{"compound": "YScInN3", "space_group": "Imm2", "system": "(010) surface, 9.4 Å film", "method": "r2SCAN", "valence band maximum below the vacuum level [eV]": 4.0}
{"compound": "InAlNSb", "space_group": "P3m1", "method": "r2SCAN", "density of states N(E) averaged over approximately EF ± 0.2 eV [states/eV per atom]": 0.207}
{"compound": "MoW₂S₆", "space_group": "Cm", "system": "two-dimensional crystal, 1-layer", "method": "PBE", "electron effective mass [m_0]": 0.35}
{"compound": "ScTaGa₂As₂", "space_group": "F222", "system": "(110)-oriented surface, 6.6 Å thin film", "method": "PBE+rVV10L", "computed Eg [eV]": 0.0}
{"compound": "Li₄C₂PN₃", "space_group": "Amm2", "method": "LDA", "remark": "doubtful", "hole effective mass (harmonic mean over directions) [m_0]": 0.631}
{"compound": "NaPb", "space_group": "P4/mmm", "system": "(110)-oriented surface, 11.9 Å thin film", "method": "PBE+SOC", "density of states N(E) averaged over approximately EF ± 0.2 eV [states/eV per atom]": 0.453}
{"compound": "Pb5SSe4", "space_group": "I4/mmm", "system": "(110) surface, 9.1 Å film", "method": "PBEsol", "average distance from each atom to its closest neighbor [Å]": 2.948, "film thickness (nucleus to nucleus) [Å]": 6.017, "shortest interatomic distance [Å]": 2.821}
{"compound": "β-tin Si", "space_group": "I4₁/amd", "system": "neutral lattice vacancy, 32-atom cell, chemical potentials of the pure elements", "method": "PBEsol", "energy of formation [eV]": 1.1, "measured": "Si (Fd-3m): vacancy formation energy = 3.6 eV (error 0.2 eV)"}
{"compound": "SnSi₂Ge₃", "space_group": "Cm", "system": "neutral vacant Ge site (site 4 of 4), 36-atom cell, chemical potentials of the pure elements", "method": "r2SCAN", "remark": "doubtful", "energy of formation [eV]": 3.7}
{"compound": "InAlAsSb", "space_group": "P3m1", "system": "Sn dopant on a Sb site, 1 in every 9 substituted", "method": "LDA", "energy of substitution [eV]": 0.5}
{"compound": "SrSnP", "system": "(001) film, about 9 Å thick (on the ordered crystal's own axes)", "method": "HSEsol", "remark": "doubtful: this k-mesh is coarse for a metal", "WF [eV]": 4.6}
{"compound": "Cs₄BiNbCl₁₂", "space_group": "R3̄m", "method": "r2SCAN", "V/N [Å³/atom]": 33}
{"compound": "monoclinic InSe", "space_group": "C2/m", "system": "two-dimensional crystal, 1-layer", "method": "PBE+D3(BJ)", "electron affinity [eV]": 3.7, "measured": "InSe (layered, R3m): electron affinity = 4.45 eV (few layers)"}
{"compound": "Sc₂Pt₃Si₂", "system": "film, in (010) orientation,, t ≈ 13 Å, outermost Sc atoms replaced with Hf", "method": "LDA", "WF [eV]": 4.4}
{"compound": "3R-MoS₂", "system": "two-dimensional crystal, 2 monolayers", "method": "non-SCC DFTB+LJ (tight binding)", "computed direct gap Eg,dir [eV]": 2.202}
{"compound": "wurtzite SiC", "system": "(101̄0)-oriented surface, H-terminated 10.7 Å slab", "method": "PBE", "valence band maximum below the vacuum level [eV]": 4.9}